Within DFT-LDA, ZnPbMg₂Te₄ (Cm) is found to have a hole effective mass (harmonic mean over directions) of 0.544 mₑ. C₆H₁₂Cl₂HgN₄Se₃ (P1̄) was studied in DD-r²SCANH, where its calculated minimum vertical band gap equals 4.613 eV. Within LDA+U, MoLi₄Cs₂O₆ (P3̄m1) is found to have a hole effective mass (harmonic mean over directions) of 1.867 mₑ. Co₇Cr (P6̄m2) was studied in DFT (PBEsol) (remark: doubtful), where its bulk modulus B_0 equals 236 GPa. Within r2SCAN meta-GGA, Ba4GeTeIBr (Imma) (Imma order with 100% unlike pairs) is found to have a formation energy per atom of -1.7 eV/atom. Within MACE-MPA-0 (machine-learned potential), Cd7Se6Te (R3m) is found to have an elastic stiffness c44 of 11.18 GPa, a polycrystalline Poisson's ratio ν (Hill average) of 0.349, a polycrystalline longitudinal sound velocity of 3.240 km s⁻¹, a v_t (polycrystal) of 1.560 km s⁻¹ and a Debye temperature from elastic wave velocities of 165.9 K. Measurements on Sn2Cr (Fddd) find a volume of 19.60 Å³/atom (diffraction). Sn₂Cr (P6₂22) was studied in r2SCAN meta-GGA, where its average volume per atom equals 22 Å3/atom. Within r2SCAN meta-GGA, Ni₆PdFe₅ (Cmmm) (-4.5% uniaxial strain along [100], other dimensions held) is found to have a N(E) within ~0.4 eV of E_F of 0.615 states/eV per atom, an electron spin polarization in an energy window around E_F of -55.97 % and a maximum local spin moment of 2.942 μB. Within HLE17, WTiSn2Se8 (C2/m) (-0.5% biaxial strain in the (001) plane) (remark: doubtful: the average over energy may be far from the value at the Fermi level itself, and can even change the other way) is found to have a N(E) within ~0.4 eV of E_F of 0.507 states/eV per atom. InHf3Bi5 (P6/mmm) was studied in PET-OMat-S (machine-learned potential), where its frequency of the lowest Γ-point optical mode (negative values denote imaginary frequencies) equals -63.92 1/cm. C₆H₅FN₂S₂ (P2₁/c) was studied in DFT-LDA (remark: doubtful), where its hole effective mass (harmonic mean over directions) equals 4.073 mₑ. Within HSE06 hybrid DFT, CdSrH₄F₈ (F222) is found to have a lattice parameter along the a axis of 5.604 Å, a lattice parameter b of 10.38 Å, a cell length c of 11.13 Å, a density of 3.653 g/cm³ and an avg. NN distance r_NN of 1.319 Å.